Simulation summary

Compound & Space group & Case & Functional & Remark & Result & lab value \\
\hline
MnO$_2$ & P4$_2$nm, No. 102 & under biaxial strain of +3% in the (001) plane, other dimensions fixed & PBEsol+U & - & largest atomic spin magnetic moment 3.053 μB & unstrained MnO2 (P42/mnm): ordered moment 2.34 μB (for Mn) \\
Na2Cu2TeO6 & C2/m & +1.5% uniaxial strain along [001], other dimensions held & DFT (PBEsol) & - & largest atomic spin magnetic moment 0.542 μB; total energy per atom referenced to zero strain 0.890 meV per atom; uniaxial stress (+ tensile, − compressive) 1.516 GPa & - \\
BiI3-type FeCl$_3$ & - & - & HSEsol & not the ground state & largest atomic spin magnetic moment 4.109 μB & ordered moment 4.3 μB (for Fe, 4.2 K) \\
EuSrAsI & R3m, No. 160 & - & HSEsol & - & largest atomic spin magnetic moment 6.731 μB & - \\